Simulation summary

Compound & Symmetry & System & measured & Theory & Remark & Result \\
\hline
Al4W9Ti3 & C2 & biaxially strained by -0.8% in the (001) plane & - & MACE-MPA-0 (machine-learned potential) & - & volume 15.4 Å3/atom \\
AlBaSiH & P3m1 & biaxially strained by -1.6% in the (0001) plane & - & DFT (PBE) & - & lowest optical-branch frequency at the BZ center (negative for an imaginary mode) 139.7 cm⁻¹ \\
Mo3VN4 & P2/m & - & - & DFT (LDA) & - & calculated band gap 0.00 eV \\
ordered W0.25Mo0.75Te2 & P-6m2 & - & - & rVV10 & - & volume 26.6 Å3/atom \\
ordered AlAs0.25Sb0.75 & P-4m2 & - & - & DFT (r2SCAN) & - & CBM effective mass 0.18 m0 \\
AlScGaInO6 & Cm & biaxially strained by +2.4% in the (001) plane & - & DFT (PBEsol) & - & CBM effective mass 0.33 m0 \\
TiC & P63mc & - & TiC (Fm-3m): volume 10.13 Å³/atom (diffraction) & DFT (r2SCAN) & - & volume 11.9 Å3/atom \\
NbLi2Se2 & P-4m2 & - & - & BLYP & - & volume 22.0 Å3/atom \\
AsMnO3 & I4mm & - & - & rev-vdW-DF2 & - & volume 11.9 Å3/atom \\
Ca2CuSbO4 & P4/mmm & - & - & MACE-MPA-0 (machine-learned potential) & - & formation energy per atom -1.83 eV/atom \\
tetragonal perovskite TiBaO3 & - & - & highest zone-centre phonon 515 cm⁻¹ (single crystal, Raman) & DFT (LDA) & without LO-TO splitting & highest phonon wavenumber at q = 0 (without LO–TO splitting) 508 cm⁻¹ \\
Bi3SbSeTe5 & Cm & - & - & HSE06@PBE & - & calculated band gap 0.43 eV \\